Calculated properties

compound  symmetry  case  functional  result  experiment
ZrTiSi2  Cmmm  -  PBEsol  DOS within ~0.2 eV of EF 0.538 states/eV per atom  -
alpha-quartz SiO2  P3221  -  PBEsol  V/N 12.9 Å³/atom  volume = 12.62 Å³/atom (diffraction)
Hg2ZnSeTe2  I-4m2  -  PBEsol  ΔEf -0.24 eV/atom  -
Sc7InN8  C2/m  uniaxially strained by +1.5% along [010]  PBE  largest Sc–ligand distance in the first coordination shell 2.305 Å; mean transverse normal strain -0.346 %  -